First-principles data

When Li2TlPO4 (I-42m) is calculated with HSEsol (remark: without LO-TO splitting), the highest Γ-point phonon frequency is 1015 1/cm.

We ran hybrid DFT (HSE06) on monoclinic Sn2Te5 (tin telluride) (C2/m) (remark: doubtful: it includes the strain energy of another functional's geometry) and found that its formation enthalpy is -0.09 eV/atom.

We ran HISS on cubic intermetallic YScPdCu (F-43m) and found that its calculated energy band gap is 0.00 eV.

We ran CHGNet 0.3.0 (machine-learned potential) on CuAgCoBr4 (I-4) (+3% uniaxial strain along [110], other dimensions held) (remark: without LO-TO splitting) and found that its highest Γ-point phonon frequency is 162 1/cm.

We ran SevenNet-0 (machine-learned potential) on monoclinic ordered Mg0.5Hg0.5O (C2/c) and found that its volume is 13.5 Å^3/atom.

We ran DFT-PBEsol on magnesiocoulsonite (V2MgO4) (-1.6% [001] uniaxial strain) (remark: not the ground state) and found that its wavenumber of the lowest-lying optical phonon at the Brillouin zone centre (negative if imaginary) is -79.04 1/cm.

We ran DFT (r2SCAN) on rhombohedral intermetallic CoFe (R-3m) and found that its average DOS within approximately ±0.4 eV of the Fermi level is 0.426 states/eV per atom, its DOS spin polarization near E_F is -37.26 %, its highest zone-center phonon frequency of the computed cell is 281.0 1/cm and its maximum site-projected spin moment is 3.099 Bohr magnetons. Experiment gives CoFe (Pm-3m) an ordered moment of 2.9 μB (for Fe).

When orthorhombic WTiSi2 (tungsten titanium silicide) (Imm2) is calculated with DFT-PBEsol, the compression modulus is 186 GPa.

When tetragonal ordered AlAs0.5Sb0.5 (P4/nmm) is calculated with hybrid DFT (HSE06) (remark: doubtful: it includes the strain energy of another functional's geometry), the formation enthalpy is 0.01 eV/atom.

We ran SevenNet-0 (machine-learned potential) on monoclinic intermetallic Co2Fe (C2/c) (+1.2% [010] uniaxial strain) and found that its wavenumber of the lowest-lying optical phonon at the Brillouin zone centre (negative if imaginary) is 107.2 1/cm.

When orthorhombic intermetallic Hf2ZrPb3 (Cmmm) is calculated with DFT (r2SCAN), the average DOS within approximately ±0.2 eV of the Fermi level is 0.367 states/eV per atom.

When tetragonal Cs4TlCl5 (cesium thallium chloride) (I4) is calculated with N12-SX, the calculated energy band gap is 5.25 eV.

When tetragonal intermetallic MgAgZn2 (P4/mmm) (using the MgPdZn2 cell parameters) is calculated with MS2, the average DOS within approximately ±0.2 eV of the Fermi level is 0.280 states/eV per atom and the Fermi-surface average of v_F is 11.63 10⁵ m/s.

When orthorhombic Mg3V2O8 (magnesium vanadium oxide) (Cmce) (+0.5% (100) biaxial strain) is calculated with DFT (r2SCAN), the volume is 11.1 Å^3/atom.

When orthorhombic Ga2BP3 (Imm2) is calculated with hybrid DFT (HSE06), the formation enthalpy is -0.36 eV/atom.

When ReCoGe (P63/mmc) is calculated with DFT (r2SCAN), the formation enthalpy is 0.29 eV/atom.

We ran DFT (r2SCAN) on tetragonal intermetallic Hf2Au3Zn (P4mm) and found that its formation enthalpy is -0.40 eV/atom.

We ran MS2 on tetragonal LiInS2 (lithium indium sulfide) (I41/amd) and found that its calculated direct band gap is 1.991 eV. As measured, LiInS2 (orthorhombic wurtzite-type (beta-NaFeO2 type), Pna21) has a band gap of 3.57 eV (single crystal, 300 K, optical absorption edge).

When tetragonal intermetallic VCo3Al2 (P4/mmm) (uniaxially strained by +2.4% along [001], zero transverse strain) is calculated with hybrid DFT (HSE06), the net spin moment is 0.48 μ_B/atom.

We ran DFT (r2SCAN) on ZnTeO4 (P2/c) and found that its formation enthalpy is -1.25 eV/atom.

When trigonal TiNb2SiC4 (P3m1) (+0.8% [11-20] uniaxial strain) is calculated with DFT (r2SCAN), the volume is 13.0 Å^3/atom.

When rhombohedral CsInO2 (cesium indium oxide) (R-3m) is calculated with MACE-MPA-0 (machine-learned potential), the formation enthalpy is -1.53 eV/atom.

When cubic intermetallic MgScPtAu (F-43m) (using the MgScPtCu cell parameters) is calculated with DFT (r2SCAN), the wavenumber of the lowest-lying optical phonon at the Brillouin zone centre (negative if imaginary) is 85.34 1/cm.

We ran DFT-PBEsol on rhombohedral SbRhF6 (R-3) and found that its compression modulus is 16 GPa.

When tetragonal ordered CdSn0.5Si0.5Sb2 (I-42m) is calculated with DFT-PBEsol, the average DOS within approximately ±0.2 eV of the Fermi level is 0.145 states/eV per atom, the isotropic shear modulus μ (Hill approximation) is 18.05 GPa, the Young's modulus (Voigt–Reuss–Hill average) is 47.94 GPa, the C11 is 62.34 GPa, the C12 is 38.01 GPa and the C13 is 38.31 GPa.

When cubic KAuTe (potassium gold telluride) (F-43m) is calculated with mBEEF, the formation enthalpy is -0.45 eV/atom.

When Li4AgAu3Te4 (C2/m) is calculated with DFT (r2SCAN) (remark: doubtful: it relaxed to a cell whose proportions differ from the given one's by over 8%), the electron band mass is 0.34 m_0.

When tetragonal intermetallic Ti3NbW2Al2 (I4mm) is calculated with DFT-PBEsol, the calculated energy band gap is 0.00 eV.

When tetragonal intermetallic MgZr2Rh (P4mm) (+0.5% [110] uniaxial strain) is calculated with DFT (r2SCAN), the average DOS within approximately ±0.2 eV of the Fermi level is 0.464 states/eV per atom, the Fermi-surface average of v_F is 4.221 10⁵ m/s, the energy difference ΔE with respect to the unstrained lattice is 0.177 meV/atom and the tension-positive uniaxial stress is 0.621 GPa.

We ran DFT-PBEsol on pyrite-type CoPS and found that its static dielectric constant is 26.5.

We ran TASK on monoclinic AuRb4Br2Cl (P2/m) (remark: doubtful) and found that its harmonic average of the effective mass of holes over crystal directions is 3.279 m_0.

When trigonal ordered Hf1.5Zr0.5OS (P3m1) is calculated with DFT-PBEsol, the volume is 14.0 Å^3/atom.